Computed values

1. AsSb (P63/mmc): r²SCAN+D3(BJ) crystal density 6.705 g/cm3, average nearest-neighbor distance 2.910 Å, lattice parameter along the a axis 3.925 Å, c-axis lattice parameter 7.301 Å, minimum nearest-neighbour distance for Sb 2.910 Å [experiment: AsSb (allemontite, R-3m): density 6 g/cm³]
2. C2H7ClN4O4Se (#2): HSE06+D3 crystal density 2.108 g/cm3, average nearest-neighbor distance 1.197 Å, lattice parameter along the a axis 5.753 Å, unit cell dimension b 8.454 Å, c-axis lattice parameter 9.441 Å, d_avg (Se site to first-shell neighbours) 1.834 Å
3. V2Hf2SiGe (#42): r2SCAN crystal density 9.610 g/cm3, average nearest-neighbor distance 2.617 Å
4. Ca2Ni3P (R-3m): PBEsol crystal density 5.423 g/cm3, average nearest-neighbor distance 2.581 Å, lattice parameter along the a axis 5.100 Å, c-axis lattice parameter 11.71 Å, mean Ni-site bond distance (CN = 12) 2.713 Å
5. AlZnNi4Ti2 (#164): r2SCAN crystal density 6.754 g/cm3, average nearest-neighbor distance 2.431 Å, lattice parameter along the a axis 3.991 Å, c-axis lattice parameter 7.536 Å, mean Ti-site bond distance (CN = 8) 2.593 Å
6. CuCoS2 (P63/mmc): r2SCAN crystal density 4.829 g/cm3, average nearest-neighbor distance 2.169 Å, lattice parameter along the a axis 3.354 Å, c-axis lattice parameter 13.17 Å, mean Cu-site bond distance (CN = 2) 2.141 Å
7. ordered Sn0.25Ge0.75O (#166): PBEsol crystal density 5.719 g/cm3, average nearest-neighbor distance 2.131 Å, lattice parameter along the a axis 2.963 Å, c-axis lattice parameter 45.90 Å, mean O-site bond distance (CN = 6) 2.354 Å
8. Ir2Co3Si5 (#123): r2SCAN crystal density 10.07 g/cm3, average nearest-neighbor distance 2.453 Å, lattice parameter along the a axis 2.765 Å, c-axis lattice parameter 15.14 Å, mean Ir-site bond distance (CN = 8) 2.585 Å
9. YSc2InP (P4/mmm): r2SCAN crystal density 4.282 g/cm3, average nearest-neighbor distance 2.691 Å, lattice parameter along the a axis 4.917 Å, c-axis lattice parameter 5.206 Å, mean P-site bond distance (CN = 6) 2.507 Å
10. Ta2Ir5Rh (Amm2): PBEsol crystal density 20.28 g/cm3, average nearest-neighbor distance 2.719 Å, lattice parameter along the a axis 4.436 Å, unit cell dimension b 5.516 Å, c-axis lattice parameter 9.541 Å, mean Rh-site bond distance (CN = 12) 2.739 Å
11. Sn6CSe2 (#12): PBEsol crystal density 6.882 g/cm3, average nearest-neighbor distance 2.595 Å, lattice parameter along the a axis 11.38 Å, unit cell dimension b 3.579 Å, c-axis lattice parameter 10.52 Å, ∠(a, c) of the conventional cell 96.76 deg
12. Hg2Zn2S3Te (#160): r2SCAN crystal density 6.263 g/cm3, average nearest-neighbor distance 2.475 Å, lattice parameter along the a axis 4.133 Å, c-axis lattice parameter 40.64 Å, d_avg (Zn site to first-shell neighbours) 2.495 Å
13. Ga3La (#139): r2SCAN crystal density 6.656 g/cm3, average nearest-neighbor distance 2.824 Å, lattice parameter along the a axis 7.463 Å, c-axis lattice parameter 12.47 Å, mean La-site bond distance (CN = 12) 3.306 Å
14. Co4WHf5 (#123): r2SCAN crystal density 13.26 g/cm3, average nearest-neighbor distance 2.759 Å, lattice parameter along the a axis 3.192 Å, c-axis lattice parameter 16.13 Å, mean W-site bond distance (CN = 8) 2.839 Å
15. PdIrMnTi (#131): r2SCAN crystal density 11.37 g/cm3, average nearest-neighbor distance 2.697 Å, lattice parameter along the a axis 4.068 Å, c-axis lattice parameter 7.084 Å, mean Pd-site bond distance (CN = 8) 2.697 Å
16. AlNi4U (#216), (001) biaxial strain, ε = +3%: r2SCAN crystal density 10.24 g/cm3, average nearest-neighbor distance 2.504 Å, shortest Al nearest-neighbour distance 2.748 Å, longest center-to-vertex distance in the Al coordination polyhedron 2.977 Å, lattice strain Δd/d0 of the (001) planes -3.533 %
17. Pb2Ge3Se5 (#166): r2SCAN crystal density 6.825 g/cm3, average nearest-neighbor distance 2.884 Å, lattice parameter along the a axis 4.118 Å, c-axis lattice parameter 51.05 Å, mean Pb-site bond distance (CN = 6) 3.054 Å
18. Zn2BaO3 (#65): PBEsol crystal density 5.654 g/cm3, average nearest-neighbor distance 2.033 Å, lattice parameter along the a axis 4.287 Å, unit cell dimension b 11.57 Å, c-axis lattice parameter 3.743 Å, mean Zn-site bond distance (CN = 4) 2.026 Å
19. MgZn2SSe2 (Cmc21): PBEsol crystal density 4.252 g/cm3, average nearest-neighbor distance 2.385 Å, lattice parameter along the a axis 11.92 Å, unit cell dimension b 6.917 Å, c-axis lattice parameter 6.537 Å, mean Zn-site bond distance (CN = 4) 2.413 Å
20. NiCoCaSi2 (#74): r2SCAN crystal density 4.769 g/cm3, average nearest-neighbor distance 2.414 Å, lattice parameter along the a axis 5.518 Å, unit cell dimension b 19.69 Å, c-axis lattice parameter 5.483 Å
21. CuMgF6 (#12): PBEsol crystal density 3.149 g/cm3, average nearest-neighbor distance 1.881 Å, lattice parameter along the a axis 5.980 Å, unit cell dimension b 8.025 Å, c-axis lattice parameter 5.334 Å, ∠(a, c) of the conventional cell 123.7 deg
22. ZnCd2Mg2Te5 (#160): r2SCAN crystal density 6.107 g/cm3, average nearest-neighbor distance 2.963 Å, lattice parameter along the a axis 4.214 Å, c-axis lattice parameter 51.82 Å, mean Te-site bond distance (CN = 6) 2.984 Å
23. Ta7Pt6 (R-3m): r2SCAN crystal density 18.60 g/cm3, average nearest-neighbor distance 2.678 Å, lattice parameter along the a axis 5.216 Å, c-axis lattice parameter 27.70 Å, mean Pt-site bond distance (CN = 12) 2.817 Å
24. SnTaS4 (#187): r²SCAN+D3(BJ) crystal density 5.652 g/cm3, average nearest-neighbor distance 2.530 Å, lattice parameter along the a axis 3.442 Å, c-axis lattice parameter 12.26 Å, mean Sn-site bond distance (CN = 6) 2.561 Å
25. cubic double perovskite TaScBa2O6: HSE06 crystal density 7.115 g/cm3, average nearest-neighbor distance 2.190 Å, lattice parameter along the a axis 8.227 Å, mean Sc-site bond distance (CN = 6) 2.120 Å [experiment: a = 8.231 Å (X-ray powder diffraction)]
26. LuTe (#187): r2SCAN crystal density 9.090 g/cm3, average nearest-neighbor distance 3.049 Å, lattice parameter along the a axis 4.011 Å, c-axis lattice parameter 3.968 Å, mean Lu-site bond distance (CN = 6) 3.049 Å
27. FeRuSrO6 (#163): r2SCAN crystal density 4.795 g/cm3, average nearest-neighbor distance 1.933 Å, lattice parameter along the a axis 5.011 Å, c-axis lattice parameter 10.85 Å
28. PtSrP6 (#12): r2SCAN crystal density 4.467 g/cm3, average nearest-neighbor distance 2.358 Å, lattice parameter along the a axis 8.331 Å, unit cell dimension b 8.033 Å, c-axis lattice parameter 6.213 Å, ∠(a, c) of the conventional cell 123.1 deg
29. C8H32B6CrO2 (P21/c), at 3 GPa: r²SCAN+rVV10 (remark: not the ground state; doubtful: the run may have ended in a false, metastable or unconverged electronic or spin state) crystal density 1.366 g/cm3, shortest Cr nearest-neighbour distance 1.730 Å
30. HoAgO2 (#166): PBEsol (remark: not the ground state) crystal density 9.254 g/cm3, average nearest-neighbor distance 2.334 Å, lattice parameter along the a axis 3.444 Å, c-axis lattice parameter 15.97 Å, mean Ag-site bond distance (CN = 6) 2.536 Å
31. Mg5HgS4Te2 (P3m1): HSE06 crystal density 3.679 g/cm3, average nearest-neighbor distance 2.533 Å, lattice parameter along the a axis 4.226 Å, c-axis lattice parameter 20.59 Å, mean Hg-site bond distance (CN = 4) 2.578 Å
32. Co2RuW2Si4 (#156): r2SCAN crystal density 8.957 g/cm3, average nearest-neighbor distance 2.381 Å, lattice parameter along the a axis 3.939 Å, c-axis lattice parameter 9.642 Å, mean Co-site bond distance (CN = 8) 2.394 Å